Calculated properties

Within HSE, the (010) surface of wolframite-type WMgO4 (P2/c) (slab thickness = 17.3 Å) is found to have a calculated Eg (direct) of 4.873 eV. Measurements on WMgO4 (P2/c) find an optical gap of 4.17 eV (at an unstated temperature, by ultraviolet–visible spectroscopy, on a sample made by solid-state reaction).